First-principles data

[DFT (PBEsol)] As4CaMgZn4 in P2/m: lowest zone-centre optic mode frequency (negative when imaginary) = 59.59 cm⁻¹
[revPBE+D3(BJ)] cubic perovskite AlLaO3, +2% (001) biaxial strain (remark: without LO-TO splitting): highest-frequency Γ mode without LO–TO splitting = 718 cm⁻¹
[r2SCAN meta-GGA] CSi7 in Pm, -3% uniaxial strain along [100]: cell volume per atom = 16.9 Å³ per atom
[HSE06 hybrid DFT] Al2NP in Cm, at the lattice parameters of Ga2NP: theoretical energy band gap = 1.01 eV
[r2SCAN meta-GGA] Ba2O6RuZr in P4/mmm, at the lattice parameters of Sr2ZrRuO6: DOS within ~0.2 eV of E_F = 0.184 states/eV per atom, spin polarization near the Fermi level = -87.47 %, largest local magnetic moment (spin contribution) = 1.480 μ_B
[DFT-LDA] wurtzite AsGa, -0.75% uniaxial strain parallel to [11-20]: cell volume per atom = 22.2 Å³ per atom; vs experimental value: unstrained AsGa (F-43m): volume 22.59 Å³/atom (diffraction)
[PBEsol+D3] GaIn2Sb3 in Imm2: lowest zone-centre optic mode frequency (negative when imaginary) = 37.89 cm⁻¹
[rev-vdW-DF2] chair graphane (CH): theoretical energy band gap = 3.55 eV